NbNaSe2 in P63/mmc, no. 194 by r2SCAN -> average volume per atom 20.4 Å³/atom; vs experimental value: volume 20.10 Å³/atom (diffraction)
Zr6Ba2O13 in C2/m, no. 12 by r2SCAN -> average volume per atom 15.2 Å³/atom